Computed values

With RPBE, we obtain for perovskite CoKF$_3$ (remark: in its own antiferromagnetic order) a net moment of 0.0 μB per atom.
Calculations on orthorhombic VCuLiO$_4$ (Imma, no. 74) with RPBE (remark: it relaxed far from the starting structure) yield a lattice constant a of 5.549 Å, a lattice constant b of 5.594 Å and a lattice constant c of 11.982 Å. In the lab, it shows a = 5.662, b = 5.809, c = 8.758 Å (diffraction, on the paper's own axes).
Calculations on orthorhombic VAg$_2$I$_3$O$_{11}$ (Pbca, no. 61) with LDA yield a calculated least direct gap of 0.69 eV.
With r2SCAN, we obtain for Ni3Ti-type Pd$_3$Hf a volume of 16 Å³ per atom. In the lab, it shows a volume of 15.57 Å³/atom (diffraction).
With RPBE, we obtain for tetragonal ZnF$_2$ (remark: without LO-TO splitting) a top optical phonon of 454 cm⁻¹. Experiment gives it a highest zone-centre phonon of 522 cm⁻¹ (polarized Raman scattering at room temperature).
With rVV10, we obtain for thiospinel Cr$_2$ZnS$_4$ a calculated band gap of 0.9 eV.
With BLYP, we obtain for PbFe12O19 (P63/mmc) a net moment of 0.6 μB per atom. As measured, it has a saturation moment per atom of 0.613 μB (hexaferrite).
Calculations on Bi4GeTe7 (P-3m1) with PBEsol yield a lattice constant a of 4.343 Å and a lattice constant c of 23.684 Å. Experimentally, it has a = 4.36 Å (GeSb4Te7 type, trigonal).
Calculations on monoclinic NaB$_3$O$_5$ (P2$_1$/c, no. 14) with PET-OMat (a learned potential that was trained on PBE), at its own relaxed structure and not DFT's yield an energy of formation of -2.4 eV per atom. When it is measured, the formation enthalpy is -2.6476 eV/atom (monoclinic, 298 K).
With r²SCAN+D4, we obtain for skutterudite RhAs$_3$ a bulk modulus of 133 GPa. Experimentally, it has a bulk modulus of 130 GPa (skutterudite).
Calculations on monoclinic TaCl$_3$ (C2/m, no. 12) with B3LYP (remark: it relaxed far from the starting structure) yield a calculated least direct gap of 1.84 eV.
With r²SCAN+D4, we obtain for L12 Rh$_3$Th a net moment of 0.0 μB per atom.
With r²SCAN+rVV10, we obtain for fluorite-type LaH$_2$ (Fm$\bar{3}$m, no. 225) an energy of formation of -0.8 eV per atom. When it is measured, the formation enthalpy is -48.3 kcal/mol (298 K).
With HSEsol, we obtain for alpha-NiS an elastic constant C33 of 195 GPa, an elastic constant C44 of 53.9 GPa and an elastic constant C66 of 60.4 GPa.
With G₀W₀@r²SCAN, we obtain for crednerite MnCuO$_2$ (on the r2SCAN+U structure) a calculated band gap of 1.5 eV.
With r²SCAN+rVV10, we obtain for tetragonal In (I4/mmm, no. 139) a volume of 26 Å³ per atom. Experiment gives it a volume of 26.14 Å³/atom (diffraction).
Calculations on cubic VTl$_3$S$_4$ (I$\bar{4}$3m, no. 217) with PBE+D3 yield a volume of 26 Å³ per atom. In experiments on it, the volume is 26.41 Å³/atom (diffraction).
With vdW-DF2, we obtain for rock-salt LaN (Fm-3m) a volume of 20 Å³ per atom. Measurements on it find a volume of 18.30 Å³/atom (diffraction).
With LDA, we obtain for Tl2TeBr6 (P4/mnc) a volume of 30 Å³ per atom. As measured, it has a volume of 33.10 Å³/atom (diffraction).
Calculations on cubic YB$_6$ (Pm$\bar{3}$m, no. 221) with PBE+D3 yield a bulk modulus of 179 GPa. In experiments on YB6 (Pm-3m), the bulk modulus is 165.9 GPa (cubic CaB6-type, 300 K, synchrotron X-ray diffraction in diamond anvil cell).
Calculations on anosovite-type Ta$_3$N$_5$ with HSEsol yield an energy of formation of -1.2 eV per atom. As measured, it has a formation enthalpy of -849.8 kJ/mol (powder, high-temperature oxide melt drop solution calorimetry).
With r²SCAN+rVV10, we obtain for NiTa2O6 (P42/mnm) a longitudinal speed of sound of 6.33 km/s, a transverse speed of sound of 3.33 km/s and a Debye temperature of 484 K.
With vdW-DF-cx, we obtain for cubic RuSe$_2$ (Pa$\bar{3}$, no. 205) a calculated least direct gap of 0.53 eV.
With PBE, we obtain for rutile NiF2 (P42/mnm) an elastic constant C33 of 195 GPa, an elastic constant C44 of 39.4 GPa and an elastic constant C66 of 85.9 GPa. Experimentally, it has a C33 of 220.8 GPa (300 K, ultrasonic pulse superposition), a C44 of 46.5 GPa (300 K, ultrasonic pulse superposition) and a C66 of 99.4 GPa (300 K, ultrasonic pulse superposition).